{"formula": "Ba2Hf2ZrO8", "sg": "C2/m", "xc": "GGA-PBEsol", "computed band gap [eV]": 3.97}
{"formula": "Sb2SeTe2", "sg": "P2/m", "measured": "Sb2SeTe2 (alloy, R-3m): band gap = 0.24 eV (300 K, infrared transmission)", "xc": "SCAN0", "computed band gap [eV]": 0.85}
{"formula": "(110)-oriented MgZrAg surface", "sg": "P4/nmm", "case": "11.6 Å film", "xc": "GGA-PBEsol", "computed band gap [eV]": 0.00}
{"formula": "(110)-oriented TiRuRhZn surface", "sg": "F-43m", "case": "10.6 Å film", "xc": "HSE", "computed band gap [eV]": 0.00}
{"formula": "(110)-oriented MgLaNiAl surface", "sg": "Cmc2_1", "case": "11.9 Å film", "xc": "HSE", "computed band gap [eV]": 0.00}
{"formula": "(110)-oriented W3Cr surface", "sg": "Fm-3m", "case": "8.7 Å film", "xc": "GGA-PBEsol", "computed band gap [eV]": 0.00}
{"formula": "RbPt2Se2S", "sg": "C2/m", "xc": "r2SCANh", "computed band gap [eV]": 1.74}
{"formula": "(110)-oriented Rb2Co2NiS4 surface", "sg": "Fmmm", "case": "4.9 Å film", "xc": "HSE", "computed band gap [eV]": 1.27}
{"formula": "AuNiSb", "sg": "F-43m", "case": "(110) surface, 6.4 Å film", "xc": "GGA-PBEsol", "computed band gap [eV]": 0.00}
{"formula": "MnSbTe", "sg": "P3m1", "case": "two-dimensional (2D) nanosheet, 1 layer", "xc": "rev-vdW-DF2+SOC", "computed band gap [eV]": 0.00}
{"formula": "L10 AuCu", "sg": "P4/mmm", "case": "(101) surface, 6.6 Å film", "xc": "r²SCAN", "computed band gap [eV]": 0.00}
{"formula": "Ir4Al", "case": "(100) surface slab, about 9 Å thick ({310} on the underlying cubic axes), with Pt for the outermost Ir", "xc": "vdW-DF", "computed band gap [eV]": 0.00}
{"formula": "(110)-oriented Cs2TcBr6 surface", "sg": "Fm-3m", "case": "7.4 Å film", "xc": "r2SCAN+SOC", "computed band gap [eV]": 0.00}
{"formula": "(101)-oriented LaY4Ag surface", "sg": "P4/mmm", "case": "10.4 Å film", "xc": "r2SCAN+SOC", "computed band gap [eV]": 0.00}
{"formula": "RbLi2F3", "sg": "Immm", "xc": "r2SCAN+SOC", "computed band gap [eV]": 8.24}
{"formula": "Ta3V2Pd", "sg": "Cmmm", "xc": "GGA-PBEsol", "computed band gap [eV]": 0.00}
{"formula": "IrCo4Ni3", "sg": "P3m1", "xc": "PBEsol+DMFT", "computed band gap [eV]": 0.00}
{"formula": "Pd6NiIn5", "sg": "Immm", "case": "(001) surface, 12.9 Å film", "xc": "DFT-LDA", "computed band gap [eV]": 0.00}
{"formula": "AcZnPO", "sg": "P4/nmm", "case": "(100) surface, 6.1 Å film", "xc": "r2SCAN+D3(BJ)", "computed band gap [eV]": 0.99}
{"formula": "(100)-oriented SrSbO2Cl surface", "sg": "Cmcm", "case": "5.6 Å film", "xc": "r²SCAN", "computed band gap [eV]": 2.70}
{"formula": "(10-11)-oriented BaCaBiBr surface", "sg": "R-3m", "case": "13.5 Å film", "xc": "HISS", "computed band gap [eV]": 2.27}
{"formula": "(100)-oriented Cs3H2F surface", "sg": "I4/mmm", "case": "10.8 Å film", "xc": "HLE17", "computed band gap [eV]": 2.80}
{"formula": "(11-20)-oriented Ca5Mg surface", "sg": "P-6m2", "case": "3.8 Å film", "xc": "r²SCAN", "computed band gap [eV]": 0.00}
{"formula": "(10-10)-oriented CsNiI3 surface", "sg": "P6_3/mmc", "case": "6.8 Å film", "measured": "bulk CsNiI3 (P63/mmc): optical gap = 1.47 eV (powder, diffuse reflectance)", "xc": "HSEsol", "remark": "not the ground state", "computed band gap [eV]": 2.45}